Simulation summary

monoclinic Mg3Cd2HgTe6 [Cm, no. 8], +3% uniaxial deformation along [100], cell otherwise fixed by HSE => average nearest-neighbour interatomic distance 2.833 Å, minimum distance from Te to its nearest neighbors 2.816 Å, largest Te–ligand distance in the first coordination shell 2.884 Å
Pb4SnS3Se2 [I4/mmm], -2% uniaxial strain along [110] by HSE => mean transverse strain ε_trans 0.198 %
rhombohedral Na2CuSnCl6 [R3, no. 146], pressurized to 2 GPa by r²SCAN => average volume per atom 22.6 Å³/atom
monoclinic VSn2S3Te2Se [Cm, no. 8] by PBEsol+DMFT => largest paramagnetic-state d-shell local moment at long times 1.316 Bohr magnetons, largest instantaneous d-shell moment m_inst 2.109 Bohr magnetons, quasi-particle mass in units of the bare band mass 2.257
tetragonal MnNi6Zn [P4/mmm, no. 123] by SevenNet-l3i5 (machine-learned potential) => bulk modulus B 167 GPa
monoclinic InAl3N3As [Cm, no. 8] by PET-OMat-S (machine-learned potential) => ΔH_f -0.62 eV atom⁻¹
tetragonal RbIF [I4/mmm, no. 139] by HSE => ΔH_f -1.86 eV atom⁻¹
rhombohedral Ta2GaSe2 [R-3m, no. 166], (0001)-plane biaxial strain: -0.75% by OFR2 => density of states within about 0.2 eV of the Fermi energy 0.445 states/eV per atom
tetragonal Ca2NiO3F [P4/nmm, no. 129], in the Sr2NiO3F lattice by r²SCAN+rVV10 => calculated E_g 0.00 eV
orthorhombic InAl2GaP3Sb [Ima2, no. 46] by AK13 => average electron effective mass 0.25 m_e
BeCdGe2As4 [I-42m] by GGA-PBEsol => calculated E_g 0.00 eV
B-Ta2O5 [C2/c] by HSE => average volume per atom 12.0 Å³/atom; vs observed: Ta2O5 (Pmmm): volume = 12.73 Å³/atom (diffraction)
CrNi [P4/mmm] by GGA-PBEsol => D_calc 8.564 g/cm3, average nearest-neighbour interatomic distance 2.412 Å, cell length a 2.412 Å, cell parameter along the c axis 3.689 Å, mean Ni-site bond distance (CN = 12) 2.479 Å
monoclinic Li2MgY3S6 [C2/m, no. 12], strained +2.25% in shear between [001] and [010] by PET-MAD-S 1.6 (machine-learned potential) => total energy per atom referenced to zero strain 1.094 meV atom⁻¹, shearing stress 0.798 GPa
orthorhombic Mg2AlSbN4 [Pmn21, no. 31] by GGA-PBEsol => average electron effective mass 0.22 m_e
cubic Ba2CdSeO6 [Fm-3m, no. 225] by BEEF-vdW => bulk modulus B 107 GPa
tetragonal VAg3 [I4/mmm, no. 139] by r²SCAN (remark: not the ground state) => largest on-site spin moment 2.866 Bohr magnetons
Sc5SiSeS3 [Cm], -3.6% biaxial strain in the (010) plane, other dimensions held by r²SCAN => density of states within about 0.2 eV of the Fermi energy 0.384 states/eV per atom, average in-plane normal stress (+ tensile, − compressive) -11.15 GPa
monoclinic HgZn4SeTe4 [Cm, no. 8], pressurized to 3 GPa by HSE => cell length a 22.18 Å, b lattice parameter 4.254 Å, cell parameter along the c axis 6.001 Å, D_calc 6.400 g/cm3, average nearest-neighbour interatomic distance 2.558 Å, minimum distance from Se to its nearest neighbors 2.447 Å
monoclinic La4Al3Cd [C2/m, no. 12] by GGA-PBEsol => density of states within about 0.2 eV of the Fermi energy 0.624 states/eV per atom, shear modulus (VRH average) 31.74 GPa, VRH Young's modulus 79.98 GPa, isotropic Poisson ratio (VRH) 0.260, aggregate compressional wave velocity V_P 4.044 km/s, aggregate shear-wave velocity V_S 2.303 km/s
orthorhombic Sr3LaRuZnO8 [Amm2, no. 38], (100)-plane biaxial strain: -1.6% by GGA-PBEsol => average volume per atom 13.4 Å³/atom
orthorhombic Ca3LaSe4 [Cmmm, no. 65], -2.25% uniaxial deformation along [010], cell otherwise fixed by r²SCAN => density of states within about 0.2 eV of the Fermi energy 0.267 states/eV per atom, total energy per atom referenced to zero strain 6.137 meV atom⁻¹, axial stress under uniaxial loading (tensile positive) -3.337 GPa
trigonal Ru2BiO6 [P-31m, no. 162] by GGA-PBEsol => ΔH_f -1.11 eV atom⁻¹
cubic Ir7Sn [Fm-3m, no. 225] by vdW-DF-cx (remark: doubtful) => density of states within about 0.2 eV of the Fermi energy 0.821 states/eV per atom
rhombohedral HgSnSeTe [R3m, no. 160] by r²SCAN+rVV10 => average volume per atom 26.9 Å³/atom
SnZnSe2 [P3m1] by rev-vdW-DF2 => average volume per atom 27.9 Å³/atom
monoclinic Hg2Cu2S3Te [Cm, no. 8] by PET-OMAD-S (machine-learned potential) => ΔH_f -0.13 eV atom⁻¹
hexagonal CsY2TlS4 [P-6m2, no. 187] by WC => average volume per atom 26.4 Å³/atom
Hg2Zn2Se3Te [C2] by GGA-PBEsol => average volume per atom 26.8 Å³/atom
orthorhombic Ti2Br5F [Amm2, no. 38] by rVV10 => density of states within about 0.2 eV of the Fermi energy 0.699 states/eV per atom, shear modulus (VRH average) 8.81 GPa, VRH Young's modulus 22.43 GPa, isotropic Poisson ratio (VRH) 0.273
trigonal Sc2GaF9 [P-3m1, no. 164], -3.6% [0001] uniaxial strain by PET-MAD-S 1.6+D3(BJ) (machine-learned potential) => total energy per atom referenced to zero strain 3.815 meV atom⁻¹, axial stress under uniaxial loading (tensile positive) -2.150 GPa
trigonal Ba2Sc3GaO8 [P3, no. 143] by GGA-PBEsol => average electron effective mass 0.49 m_e